Computed values

- L10 MnPd: revPBE (remark: not the ground state) magnetic moment 2.2 μB per atom
- Cd3MnTe4 (space group Pmm2, no. 25), (001) biaxial strain, ε∥ = +4.5%, ε⊥ = 0: GGA-PBEsol magnetic moment 0.0 μB per atom
- Cu2NiSe3 (space group P-6m2, no. 187), at 3 GPa: GGA-PBEsol (remark: doubtful: the smearing may have much effect on the result) magnetic moment 0.0 μB per atom
- Fe5Co2 (space group Fmmm, no. 69), (001) in-plane biaxial strain of -2.4%: GGA-PBE magnetic moment 2.2 μB per atom
- Y2CrMnO6 (space group P21/c, no. 14): r²SCAN magnetic moment 0.7 μB per atom
- AgMnNbO4 (space group P4122, no. 91): r²SCAN magnetic moment 0.0 μB per atom
- Mn2SiMoO7 (space group Cm, no. 8): PBE+U magnetic moment 0.9 μB per atom
- AgCrSSe (space group R3m), +0.5% uniaxial strain along [0001]: DFT-LDA magnetic moment 0.8 μB per atom
- Fe5CoNi2B8 (space group Pm), +2% uniaxial strain along [100], other dimensions held: GGA-PBEsol magnetic moment 0.2 μB per atom
- manganese thiophosphate (MnPS3) (space group C2/m, no. 12), (001) in-plane biaxial strain of +1.6%: HSE magnetic moment 0.0 μB per atom
- L12 Ni3Fe (space group Pm-3m, no. 221): GGA-PBEsol magnetic moment 1.2 μB per atom; vs lab value: saturation moment per atom 1.183 μB (magnetic induction)
- Na4FeO3 (space group Cc, no. 9), uniaxially strained by -1% along [001]: revTPSS magnetic moment 0.5 μB per atom
- TiTaO4 (space group Pmn21): GGA-PBEsol magnetic moment 0.1 μB per atom
- MnP2FeO6 (space group R3, no. 146), (0001) in-plane biaxial strain of -1.5%: GGA-PBE magnetic moment 0.1 μB per atom
- PdNi2 (space group P-3m1, no. 164), ε = +2% along [0001], all other strain components zero: GGA-PBEsol (remark: doubtful: the run may have ended in a false, metastable or unconverged electronic or spin state) magnetic moment 0.0 μB per atom
- CoRhAl2 (space group P4/mmm, no. 123): LDA (VWN) magnetic moment 0.0 μB per atom